According to DFT-PBEsol, NaBiTi₂O₆ (R3) (uniaxial strain ε = -0.8% along [0001]) has an average volume per atom of 11.6 Å3/atom.

According to rigid-ion Morse (force field), Sn₃SiO₈ (R3̄) (uniaxial strain ε = +2% along [112̄0]) has an average volume per atom of 10.4 Å3/atom.

At the MACE-MPA-0 (machine-learned potential) level, TiTaSiGe (Pmmm) (-1% (010) biaxial strain) shows an average volume per atom of 15.8 Å3/atom.

At the MACE-MPA-0 (machine-learned potential) level, TaSi₂CGe₂ (P3m1) (-4.5% (0001) biaxial strain) shows an average volume per atom of 16.8 Å3/atom.

At the PET-MAD-S 1.6 (machine-learned potential) level, TlInN2 (P3m1) shows an average volume per atom of 16.5 Å3/atom.

At the PBE+U level, ErGdAl₆ (R3m) shows an average volume per atom of 19.6 Å3/atom.

In the lab, unstrained SiO2 (P212121) shows a volume of 15.57 Å³/atom (diffraction). At the DFT-PBE level, SiO₂ (P2₁2₁2₁) (-0.75% (100) biaxial strain) shows an average volume per atom of 15.0 Å3/atom.

According to PET-OMAD-S (machine-learned potential), CsAsI4 (Cmmm) has an average volume per atom of 48.4 Å3/atom.

At the PET-OMAD-S (machine-learned potential) level, Ba2ZrSnO6 (P4/mmm) shows an average volume per atom of 14.3 Å3/atom.

Experimentally, YTiO3 (Pnma) has a volume of 11.55 Å³/atom (293 K, diffraction). At the MACE-MPA-0 (machine-learned potential) level, YTiO₃ (P6₃/mmc) shows an average volume per atom of 12.9 Å3/atom.

At the PET-OMat-S (machine-learned potential) level, HgZnAl6 (P4/mmm) (+2.4% biaxial strain in the (110) plane) shows an average volume per atom of 17.7 Å3/atom.

At the PET-OMAD-S (machine-learned potential) level, Ta₂TiN₃ (P6̄m2) (under 4 GPa) shows an average volume per atom of 10.1 Å3/atom.